First-principles data

tetragonal CsAuI3 perovskite in I4/mmm by DFT-PBEsol (remark: without LO-TO splitting) → highest-frequency Γ mode without LO–TO splitting 190 1/cm
TeZn by DFT (LDA) → ΔE relative to the WZ phase -6.38 meV/atom
B1 CSi by DFT-PBE → cell volume per atom 8.3 A^3/atom; vs expt.: CSi (R3m): volume = 10.33 Å³/atom (diffraction)
AlAs, under biaxial strain of -1.5% in the (001) plane by DFT-r2SCAN → calculated smallest direct gap 2.717 eV; vs expt.: unstrained AlAs (zincblende, F-43m): smallest direct gap = 3.02 eV (300 K, earlier measurement quoted from literature)
rock-salt YS in Fm-3m by DFT-PBEsol → electronic DOS in a window of about ±0.2 eV centered on the Fermi energy 0.438 states/eV per atom, avg. Fermi velocity v$_{F}$ 9.014 10⁵ m/s, direction-averaged Drude plasma frequency 6.959 eV, product of resistivity and electron mean free path, averaged over directions 9.724 10⁻¹⁶ Ω m²
cubic AuCs in Pm$\bar{3}$m, cubic, uniaxially strained by -2.4% along [001] by DFT-PBEsol (remark: doubtful) → conduction-band effective mass 0.22 m₀
hexagonal close-packed Ti, P = 3 GPa by DFT-PBEsol → min. optical phonon freq. at Γ (imag. as negative) 125.9 1/cm, ρ$_{ab}$ (phonon-limited, 300 K) 50.23 uOhm cm, c-axis resistivity due to electron-phonon scattering at 300 K 47.42 uOhm cm, λ 0.646, average distance an electron travels between collisions at 300 K 2.618 nm; vs expt.: Ti (P63/mmc) at ambient pressure: electron–phonon coupling constant = 0.38 (by McMillan's formula, from Tc and Debye temperature, mu* = 0.13); Ti (hexagonal, P63/mmc) at ambient pressure: resistivity = 48 μΩ cm (single crystal, along c, 298 K); Ti (α, hexagonal close-packed, P63/mmc) at ambient pressure: resistivity = 45.35 μΩ cm (single crystal, in the basal plane, 298 K)
tetragonal Ga$_{2}$HgSe$_{4}$ in I$\bar{4}$, tetragonal, keeping the HgGa$_{2}$S$_{4}$ lattice by HSE06@PBE → calculated E$_{g}$ 1.97 eV; vs expt.: unstrained Ga2HgSe4 (I-4): band gap = 1.95 eV
tetragonal ordered RuGe$_{0.5}$Si$_{0.5}$ in P4/mmm, tetragonal by DFT-r2SCAN → ρλ product along [001] 19.44 10⁻¹⁶ Ω m², Poisson's ratio ν$_{H}$ in the Hill approximation 0.326, polycrystalline longitudinal sound velocity 6.340 km s⁻¹, shear sound speed (polycrystalline) 3.224 km s⁻¹, elastic Debye temperature θ$_{D}$ 457.5 K
antifluorite Li$_{2}$S by PET-OMat-S (machine-learned potential) → cell volume per atom 15.4 A^3/atom; vs expt.: volume = 15.62 Å³/atom (diffraction)
tetragonal NiP$_{4}$Si$_{3}$ in I$\bar{4}$2m, tetragonal, under biaxial strain of +2% in the (001) plane by SevenNet-0 (machine-learned potential) → cell volume per atom 17.8 A^3/atom; vs expt.: unstrained NiP4Si3 (I-42m): volume = 17.22 Å³/atom (diffraction)
wurtzite CdS, P = 1.5 GPa by DFT-r2SCAN → hole effective mass (harmonic mean over directions) 0.383 m₀; vs expt.: CdS (wurtzite, P63mc) at ambient pressure: hole mass = 0.8 m_e
ZnCd3O4 in Pm-3m by DFT (LDA) → heat of formation -1.39 eV atom⁻¹
MAX-phase CGaNb$_{2}$ by DFT-PBEsol → calculated E$_{g}$ 0.00 eV
L12 ZrAl3 in Pm-3m by DFT-PBEsol → resistivity ρ at 300 K 9.4 uOhm cm; vs expt.: ZrAl3 (I4/mmm): resistivity = 17 μΩ cm (293 K)
matlockite-type BaFBr in P4/nmm by DFT-PBE → cell volume per atom 26.4 A^3/atom; vs expt.: volume = 25.20 Å³/atom (diffraction)
rhombohedral B$_{2}$PSb in R3m, rhombohedral, uniaxially strained by -1.5% along [0001] by DFT-PBEsol → cell volume per atom 14.5 A^3/atom
trigonal Al$_{2}$CaSi$_{2}$ in P$\bar{3}$m1, trigonal by PBE+SOC → electronic DOS in a window of about ±0.2 eV centered on the Fermi energy 0.135 states/eV per atom
tetragonal ordered Sc$_{0.5}$Al$_{0.5}$N in P4/mmm, tetragonal by WC → calculated smallest direct gap 0.614 eV
SeZn, uniaxially strained by -0.8% along [001] by DFT-PBEsol → calculated density 5.382 g/cm3, ⟨d$_{NN}$⟩ 2.437 Å, shortest Zn nearest-neighbour distance 2.437 Å, longest center-to-vertex distance in the Zn coordination polyhedron 2.437 Å, average lateral strain 0.302 %; vs expt.: unstrained SeZn (zincblende, F-43m): density = 5.27 g/cm³
tetragonal CMoZr in I4$_{1}$md, tetragonal by revPBE → electronic DOS in a window of about ±0.2 eV centered on the Fermi energy 0.573 states/eV per atom
tetragonal C$_{2}$GePb in P$\bar{4}$m2, tetragonal by DFT-PBEsol → bulk modulus K 136 GPa
K4ZnAs2 in R-3m, +2% biaxial strain in the (0001) plane by DFT-PBEsol → a 5.801 Å, c lattice constant 26.54 Å, calculated density 2.394 g/cm3, ⟨d$_{NN}$⟩ 2.906 Å, shortest Zn nearest-neighbour distance 2.292 Å, longest center-to-vertex distance in the Zn coordination polyhedron 2.292 Å; vs expt.: unstrained K4ZnAs2 (R-3m): a = 5.753, c = 26.866 Å (293 K, diffraction structure refinement)
hexagonal ordered Ta$_{0.5}$Nb$_{0.5}$N in P$\bar{6}$m2, hexagonal by MACE-MPA-0 (machine-learned potential) → shear modulus (VRH average) 174.5 GPa, modulus of elasticity (Hill average) 457.5 GPa, c$_{11}$ 672.0 GPa, c$_{12}$ 279.0 GPa, c$_{13}$ 233.7 GPa, c$_{33}$ 801.4 GPa